DFT (r2SCAN) predicts that Mg2GaSbN4 in #7 has an ionisation energy of a hydrogen-like donor of 40.5 meV, an a_B* of a hydrogen-like donor of 19.5 Å and a static permittivity ε_s in the screened Coulomb potential of a point charge of 9.1. GW (G₀W₀@r2SCAN) gives Cd7Zn8SnTe12Se4 in P1 (start: r²SCAN) a calculated bandgap of 1.25 eV. hybrid DFT (HSE06) gives AlAsO3 in #148 a calculated direct gap E_g^dir of 5.73 eV. DFT (r2SCAN) gives MgZn2N2 in P-3m1 a ΔE_f of -0.32 eV/atom. DFT (r2SCAN) gives Sc2Te3 in #70 a bulk elastic modulus of 39 GPa. the study of doping limits (r2SCAN, against HSE06's band edges) gives SrGa2B2O7 in #63 a p-type Fermi-level pinning energy above the valence-band maximum of 1.45 eV. r2SCAN+rVV10 gives NbNiSi in Pnma a ΔE_f of -0.77 eV/atom. DFT (r2SCAN) predicts that a Nb3W5(12-32) slab in #166 has a vacuum work function of 4.00 eV. DFT (r2SCAN) predicts that YNiRuGe2 in #119 has a bulk elastic modulus of 140 GPa. DD-r2SCANH with spin-orbit coupling predicts that Ba3GeO5 in #140 has a calculated bandgap of 5.81 eV. DFT (r2SCAN) gives Zr3Tc2Al in #164 a cell volume per atom of 18.2 A^3/atom. DFT (r2SCAN) gives the (110) surface of WIr7 in Fm-3m a vacuum work function of 4.92 eV. rev-vdW-DF2 gives TbCl2F in #15 a ΔE_f of -3.09 eV/atom. DFT (r2SCAN) predicts that a neutral Ga vacancy in CaPt6Ga4 in P-6m2 (Ga-rich) has an E_f of 1.78 eV. DFT (r2SCAN) gives a TbRuGa3(1 1 0) slab in #221 a γ_surf of 1.47 J/m^2. DFT (r2SCAN) gives a N interstitial defect in Al8Ge in #139 a relaxation volume of one N interstitial of 12.3 Å³ and a difference in total cell magnetic moment (with minus without one interstitial N atom) of 0.00 μ_B. DFT (r2SCAN) gives BaGa2GeS6 in P1 a minimum swap energy ΔE_swap over pairs of unlike atoms of 0.16 eV. r2SCAN, against HSE06's band edges gives a Cu-on-Hg substitution in ordered Hg0.25Zn0.75S in #31 an acceptor ionization energy of 1.24 eV and an ionization energy of the deepest defect level, measured from the nearer band edge of 1.17 eV. DFT (r2SCAN) predicts that Sc3AlC4 in #71 has a crystal elongation from the Wulff construction of 1.03, a particle flatness (Wulff model) of 1.22, a weighted surface energy γ̄ (Wulff shape) of 1.64 J/m^2, a nanoparticle formation energy (size 5 nm) of -0.408 eV/atom and a particle sphericity from the Wulff construction of 0.90. DFT (r2SCAN) predicts that LaFeRhSi2 in #119 has a cell volume per atom of 17.2 A^3/atom. r2SCAN+U predicts that a Ca3Co2O7(1 0 0) slab in #36 has a ΔE_ads(CO) at a metal/metalloid cation site of -0.29 eV. DFT (r2SCAN) gives a Cu7Be(1 0 2) slab in #123 a γ_surf of 1.83 J/m^2. DFT (r2SCAN) predicts that Ac6PuO12 in #148 (remark: the magnetic order is undecided) has a largest atom-resolved magnetic moment of 2.12 μ_B, a μ_0M_s of 0.07 T and a ferromagnetic stabilization energy relative to the lowest competing magnetic order of 0.0 meV per magnetic atom. DFT (r2SCAN) predicts that an YNbN2(1 0 2) slab in #62 has a γ_surf of 1.92 J/m^2. DFT (r2SCAN) predicts that YBO3 in #62 has a cell volume per atom of 12.0 A^3/atom. In experiments on YBO3 (Cmcm), the volume is 10.89 Å³/atom (diffraction). DFT (r2SCAN) predicts that a HgPb4(01-12) slab in #166 has a γ_surf of 0.33 J/m^2. DFT (r2SCAN) gives the (112) surface of TaRuP in Pnma a γ_surf of 2.12 J/m^2. r2SCANh predicts that TbBiV2O8 in #119 has a ΔE_f of -2.71 eV/atom. r2SCAN+rVV10 predicts that LaAgBi2 in #129 has a ΔE_f of -0.70 eV/atom. HSE06+D3 predicts that Sb2OS2 in #2 has a calculated direct gap E_g^dir of 1.78 eV, a calculated electronic band gap E_g with SOC included of 1.74 eV, a density of 5.20 g/cc and a signed distance to the hull of all other phases (positive above) of -3 meV atom⁻¹. Measurements on Sb2OS2 (P-1) find a density of 4.68 g/cm³ (kermesite, specific gravity). r2SCAN, against HSE06's band edges gives a Co interstitial defect in Ru2Si3 in #60 a donor ionization energy ΔE_D from the conduction band edge of 0.41 eV, an acceptor ionization energy of 0.81 eV and an ionization energy of the deepest defect level, measured from the nearer band edge of 0.41 eV. DFT (r2SCAN) predicts that YPdAg2 in #59 has a magnetic moment per atom of 0.00 μ_B/atom.